Calculated properties

[PBE] FeCoNi [P3m1, No. 156]: net magnetic moment μ = 1.6 μ_B/atom; vs lab value: Fe0.3333Co0.3333Ni0.3333 (alloy, Fm-3m): saturation moment per atom 1.7 μB (5 K, SQUID magnetometry)
[GW (G₀W₀@PBE)] yttrium oxyselenide (Y2O2Se) [I4/mmm, No. 139], at 6 GPa: calculated minimum vertical band gap = 3.835 eV
[PBE] rock-salt ZrN [Fm-3m], +2% uniaxial strain along [001]: N(E_F) = 0.348 states/eV per atom, average v_F = 9.785 10⁵ m/s, energy relative to the unstrained structure = 6.698 meV/atom, σ (uniaxial, tension positive) = 8.708 GPa
[PBE+U] RbCr8O16 [P-1, No. 2]: mean atomic volume = 12 Å³/atom